La2NiRuO6 in P21/c was studied in MACE-MPA-0 (machine-learned potential), where its volume equals 12.6 Å³/atom. Experimentally, La2NiRuO6 (P21/c) has a volume of 12.28 Å³/atom (diffraction). The (11-20) surface of AlNbTiN in P-6m2, no. 187 (7.5 Å thick) was studied in HSE, where its density of states within about 0.2 eV of the Fermi level equals 0.492 states/eV per atom. Within r²SCAN, ZrPtNi3Pd in R3m is found to have a formation energy of -0.47 eV/atom. Within evGW0@r2SCAN, Al2In2PAs3 in P3m1, no. 156 is found to have a calculated widest gap near the Fermi level of 1.343 eV and a calculated gap between filled and empty levels of 1.343 eV. Within r²SCAN, the (100) surface of CdNaPS4 in I-4, no. 82 (9.6 Å thick) is found to have a calculated smallest direct gap of 2.957 eV. AlGaN2 in Cm, no. 8 was studied in HSE06@PBE, where its calculated widest gap near the Fermi level equals 4.285 eV and its calculated gap between filled and empty levels equals 4.285 eV. The (100) surface of Al5Ag4 in P-1, no. 2 (4.0 Å thick) was studied in HSE (remark: doubtful: it includes the strain energy of another functional's geometry), where its surface energy equals 1.01 J/m2. Within MACE-MPA-0 (machine-learned potential), the (11-20) surface of Rh4YMgSb2 in R-3m, no. 166 (6.7 Å thick) is found to have a surface energy of 1.07 J/m2. Neutral interstitial Sn in SnInLaCa in F-43m, no. 216 (32-atom supercell, referenced to the pure elements) was studied in DFT-LDA (remark: doubtful: it includes the strain energy of another functional's geometry), where its formation energy equals 0.19 eV. The (11-20) surface of Ca2Cu2PAs in P-6m2 (6.1 Å film) was studied in HSE, where its calculated band gap equals 1.11 eV. Within DFT-LDA, the (10-10) surface of Zn3Ni2IrZr3 in P-62m, no. 189 (6.1 Å thick) (remark: doubtful: it includes the strain energy of another functional's geometry) is found to have a surface energy of 2.60 J/m2. Within TM, a neutral Sr monovacancy in Ga2Pt3Sr in P6/mmm, no. 191 (36-atom supercell, referenced to the pure elements) (remark: doubtful: it includes the strain energy of another functional's geometry) is found to have a formation energy of 3.71 eV.